{"compound": "rhombohedral Na2F3", "space_group": "No. 167", "method": "r²SCAN", "average DOS within approximately ±0.2 eV of the Fermi level [states/eV per atom]": 1.661}
{"compound": "HfSnSi2O8", "space_group": "I-4m2", "method": "r²SCAN", "direction-averaged hole mass m_h (harmonic mean) [mₑ]": 2.274}
{"compound": "Mo2SSe3", "space_group": "P2/m", "method": "PBE+D3(BJ)", "atomic volume [Å^3/atom]": 19.1}
{"compound": "GeBiSbTe4", "system": "sheet, -0.5% biaxial strain in its plane", "method": "GLLB-SC", "calculated direct band gap [eV]": 0.956}
{"compound": "orthorhombic GeSi2O6", "space_group": "No. 21", "system": "biaxial ε_∥ = +2%, (100) plane", "method": "optB88-vdW", "calculated band gap [eV]": 4.18}
{"compound": "tetragonal elemental bismuth (Bi)", "space_group": "No. 129", "method": "MACE-MPA-0 (machine-learned potential)", "atomic volume [Å^3/atom]": 34.8, "measured": "Bi (R-3m): volume = 35.38 Å³/atom (diffraction)"}
{"compound": "cassiterite (tin(IV) oxide)", "method": "LDA", "remark": "doubtful: it includes the strain energy of another functional's geometry", "structural energy difference relative to the C2221 form [meV/atom]": -619.7}
{"compound": "orthorhombic ordered GaAs0.25Sb0.75", "space_group": "No. 38", "method": "GGA-PBEsol", "remark": "without LO-TO splitting", "ω_max(Γ) [1/cm]": 232}
{"compound": "trigonal Sn3S5Se", "space_group": "No. 156", "system": "biaxial ε_∥ = -1.5%, (0001) plane", "method": "LDA", "electron effective mass [mₑ]": 0.31}
{"compound": "α-zirconium", "space_group": "No. 194", "system": "under uniaxial strain of -1% in the [11-20] direction", "method": "AM05", "average DOS within approximately ±0.2 eV of the Fermi level [states/eV per atom]": 1.047, "mean magnitude of the group velocity on the Fermi surface [10⁵ m/s]": 3.245}
{"compound": "hexagonal KSrCO3F", "space_group": "No. 187", "system": "lattice fixed to that of KCaCO3F", "method": "r²SCAN", "remark": "doubtful", "direction-averaged hole mass m_h (harmonic mean) [mₑ]": 1.710}
{"compound": "orthorhombic ordered Ge0.125Si0.875", "space_group": "No. 25", "system": "shear strain of +1.5% between the [100] and [010] directions", "method": "HSE", "calculated direct band gap [eV]": 1.225}
{"compound": "tetragonal ordered Hf0.75Zr0.25O2", "space_group": "No. 115", "system": "at 12 gigapascals", "method": "GGA-PBE", "lattice constant a [Å]": 3.543, "unit-cell parameter c [Å]": 10.18, "mass density [g/cm³]": 9.805, "average nearest-neighbor distance [Å]": 2.064, "average distance from the Zr site to its 4 nearest neighbors [Å]": 2.072}
{"compound": "hexagonal ordered AlSe0.5S0.5", "space_group": "No. 187", "method": "PBE+D3(BJ)", "atomic volume [Å^3/atom]": 22.8}
{"compound": "Cs2LiLaF6", "space_group": "Fm-3m", "method": "PBE0@PBE", "calculated band gap [eV]": 10.01}
{"compound": "rhombohedral ordered Sn0.5Ge0.25Si0.25", "space_group": "No. 160", "method": "r²SCAN", "lattice constant a [Å]": 4.271, "unit-cell parameter c [Å]": 21.34, "mass density [g/cm³]": 4.996, "average nearest-neighbor distance [Å]": 2.590}
{"compound": "orthorhombic silver sesquioxide (Ag2O3)", "space_group": "No. 43", "method": "GGA-PBE", "calculated band gap [eV]": 0.48}
{"compound": "Ti2Sn2S7Se", "space_group": "P3m1", "system": "+1.6% uniaxial strain along [1-100], other dimensions held", "method": "PBE+D3(BJ)", "remark": "doubtful: the cells may differ in a second way, such as a distortion that only some of them made, so their differences needn't come from the stated change", "average nearest-neighbor distance [Å]": 2.505, "shortest Ti–neighbor distance in the first coordination shell [Å]": 2.413, "largest Ti–ligand distance in the first coordination shell [Å]": 2.603}
{"compound": "tetragonal NbNO", "space_group": "No. 109", "system": "biaxial ε_∥ = -1.5%, (001) plane", "method": "HSE06@PBE", "calculated band gap [eV]": 2.51, "measured": "NbNO (P21/c): optical gap = 2.1 eV (at an unstated temperature, on a film)"}
{"compound": "NbWSe4", "system": "nanosheet, lattice fixed to that of NbWS4", "method": "GGA-PBE", "workfunction [eV]": 5.38}
{"compound": "orthorhombic Nd2FeHgGe2", "space_group": "No. 62", "method": "GGA-PBE", "ΔH_f [eV atom⁻¹]": -0.51}
{"compound": "rhombohedral CaCr4S8", "space_group": "No. 166", "system": "in the ferromagnetic phase", "method": "GGA-PBE", "remark": "doubtful: it includes the strain energy of another functional's geometry", "ΔH_f [eV atom⁻¹]": -0.84}
{"compound": "monoclinic ordered MoSe1.25Te0.75", "space_group": "No. 6", "method": "HSEsol", "calculated band gap [eV]": 1.17}
{"compound": "orthorhombic Rb2PtS2", "space_group": "No. 71", "method": "GGA-PBE", "lowest zone-center optical phonon frequency (negative if imaginary) [1/cm]": 53.39, "ε_∞ (isotropic average)": 5.291, "polarization-averaged long-wavelength refractive index": 2.300}